DFT results

1. Ir3 La1 (R-3m): DFT-r2SCAN lattice constant a 5.388 Å, lattice constant c 26.555 Å; vs lab value: a = 5.32, c = 26.34 Å (rhombohedral PuNi3 type, hexagonal setting, diffraction)
2. cubic Laves phase NbCo<sub>2</sub>: DFT (LDA) net moment 0.00 μB/atom
3. Cr1 O6 Sc3 (R-3): optB86b-vdW net moment 0.30 μB/atom
4. CrOCl (Pmmn): revPBE (remark: it relaxed far from the starting structure) lattice constant a 3.236 Å, lattice constant b 3.914 Å, lattice constant c 10.108 Å; vs lab value: a = 3.179 Å (on the paper's own axes)
5. ZrS3 (P21/m): r2SCAN0 lattice constant a 5.173 Å, lattice constant b 3.637 Å, lattice constant c 9.237 Å, cell angle β 97.57 degrees; vs lab value: a = 5.111, b = 3.618, c = 8.973 Å (powder XRD at room temperature, on the paper's own axes)
6. MgCr2O4 (Cmcm): DFT-r2SCAN energy of formation -2.56 eV/atom; vs lab value: MgCr2O4 (spinel, Fd-3m): formation enthalpy = -1771.1 kJ/mol (298 K)
7. B2 TiOs: DFT-PBEsol energy of formation -0.70 eV/atom
8. fluorite-type lanthanum dihydride: AM05 volume 14.7 Å³/atom; vs lab value: volume = 15.09 Å³/atom (diffraction)
9. CdCl2-type cobaltous chloride, on the r2SCAN+U+rVV10 structure: B3LYP (remark: it relaxed far from the starting structure) theoretical least direct gap 4.04 eV; vs lab value: optical gap = 3.35 eV (single crystal, charge-transfer absorption edge)
10. ytterbium (Fm-3m): AM05 longitudinal speed of sound 2.08 km/s, transverse speed of sound 1.20 km/s, Debye temperature 110 K; vs lab value: Yb (fcc, Fm-3m): longitudinal speed of sound = 1820 m/s; Yb (phase not stated): Debye temperature = 120 K (low-temperature limit, approximate)
11. yttrium nickel borocarbide (I4/mmm): revPBE isotropic shear modulus 72.6 GPa, isotropic Young's modulus 191 GPa, isotropic Poisson's ratio 0.318, elastic constant C11 268 GPa, elastic constant C12 129 GPa, elastic constant C13 130 GPa; vs lab value: C11 = 279.4 GPa (77 K, ultrasonic phase method), C12 = 143.9 GPa (77 K, ultrasonic phase method), C13 = 125 GPa (single crystal, 300 K, resonant ultrasound spectroscopy)
12. Ba1 Sn5 (P6/mmm): vdW-DF2 lattice constant a 5.691 Å, lattice constant c 7.454 Å; vs lab value: a = 5.37, c = 7.097 Å (hexagonal, single crystal, 300 K, single-crystal X-ray diffraction)
13. TbB4 (P4/mbm): RPBE lattice constant a 7.163 Å, lattice constant c 4.061 Å; vs lab value: a = 7.118, c = 4.029 Å (tetragonal)
14. titanium(III) oxide chloride (Pmmn): B3LYP (remark: it relaxed far from the starting structure; from a calculation that gave no moduli) elastic constant C11 67.0 GPa, elastic constant C12 20.2 GPa, elastic constant C13 0.0 GPa, elastic constant C33 0.1 GPa, elastic constant C44 0.2 GPa, elastic constant C66 35.2 GPa
15. Au3 Ho1 (Pmmn): PBE0 energy of formation -0.74 eV/atom
16. chalcopyrite AgAlS2 (I-42d): DFT-HSE06 energy of formation -0.91 eV/atom
17. half-Heusler MnIrSn: BLYP spin moment of Mn 3.56 μB
18. Cs2Hg3S4 (Ibam): HSE06+D3 lattice constant a 6.224 Å, lattice constant b 11.454 Å, lattice constant c 14.268 Å; vs lab value: a = 6.278, b = 11.601, c = 14.431 Å (293 K, diffraction, on the paper's own axes)
19. β-LiAl (Fd-3m): BLYP volume 16.5 Å³/atom
20. Si3 Y5 (P6<sub>3</sub>/mcm): revTPSS volume 24.3 Å³/atom
21. carlinite (dithallium sulfide): DFT-r2SCAN energy of formation -0.45 eV/atom; vs lab value: Tl2S (R-3): formation enthalpy = -22.7 kcal/mol (298 K)
22. lawrencite (FeCl2) (R-3m): DFT-HSE06 energy of formation -1.31 eV/atom; vs lab value: formation enthalpy = -341.79 kJ/mol (298.15 K)
23. m-lithium zirconium oxide: r2SCAN0 theoretical least direct gap 6.76 eV; vs lab value: smallest direct gap = 5.5 eV (powder, UV-vis diffuse reflectance)
24. Cu2 O2 Pb1 (C2/c): vdW-DF-cx energy of formation -0.72 eV/atom